[DFT-PBEsol] TaVC2 [P63mc], at 5 GPa: volume = 11.7 Å^3/atom
[DFT-PBEsol] cubic perovskite CaMoO3 [Pm-3m], at 6 GPa: volume = 11.7 Å^3/atom; vs observed: CaMoO3 (Pnma) at ambient pressure: volume 11.84 Å³/atom (diffraction)